First-principles data

Compound & Symmetry & Case & Method & Remark & Result & experimental value \\
\hline
Ta2O5 (ditantalum pentoxide) & C2/m, #12 & - & GGA-PBEsol & - & theoretical bandgap 1.93 eV & Ta2O5 (Amm2): band gap 4.0 eV (powder, diffuse reflectance) \\
InSb3Te6 & Cm, #8 & - & r²SCAN+D3(BJ) & doubtful & density of states within about 0.2 eV of the Fermi energy 0.060 states/eV per atom & - \\
ZrPtSi(110) surface & F-43m, #216 & film 10.8 angstroms in thickness & GGA-PBE & - & surface formation energy 1.96 J m-2 & - \\
Y3Sc3FeP2 & Amm2, #38 & - & GGA-PBEsol & - & theoretical bandgap 0.00 eV & - \\